DFT results

perovskite potassium zinc fluoride was studied in PET-OMAD, Reuss's bound at 300 K, on a structure that the potential relaxed and DFT didn't, where its incompressibility equals 73 GPa. In experiments on KZnF3 (Pm-3m), the bulk modulus is 80 GPa (adiabatic).